Calculated properties

Cu2PdGeSe4 (I-42m), As substituting for Se, 1 in 16
functional: WC
remark: doubtful: it includes the strain energy of another functional's geometry
substitution energy: 0.50 eV

barium magnesium arsenide (Ba3Mg2As4) (C2/m), (010) surface, 4.5 Å film
functional: HSE06 hybrid DFT
VBM depth below vacuum: 2.91 eV

Sr2AlNbO6 (Fm-3m), Mo substituting for Al, 1 in 4
functional: r2SCAN+D3(BJ)-ATM
net spin magnetic moment per cell: 3 μB
maximum local spin moment: 1.504 μB

zirconium titanium nickel silicide (ZrTi2Ni4Si4) (Immm)
functional: BEEF-vdW
remark: doubtful: it includes the strain energy of another functional's geometry
ΔE_mix vs. Immm Ti3Ni4Si4 and Immm Zr3Ni4Si4: -23.98 meV/atom

ordered Sn0.5Ge3.5C (I-4m2)
functional: HSE06 hybrid DFT
calculated electronic band gap: 0.00 eV

Sc3Zr3FeBi2 intermetallic (P-62m), W(Zr) defect, 11.1% W
functional: r2SCAN+rVV10
remark: doubtful: the cells may differ in a second way, such as a distortion that only some of them made, so their differences needn't come from the stated change
D(E) averaged from about 0.4 eV below to about 0.4 eV above E_F: 0.916 states/eV per atom

Hf5C3Si2 (C2/m), neutral V(Si) defect, 30-atom cell
functional: r2SCAN meta-GGA
average displacement of first-nearest-neighbor atoms away from the defect site: -0.022 Å
largest displacement of a host atom: 0.074 Å

HfGe (Cmcm), (010) surface, 10.0 Å film
functional: r2SCAN+D3(BJ)+SOC
calculated electronic band gap: 0.00 eV
measured: bulk HfGe (Pnma): band gap 0 eV (metallic, no gap)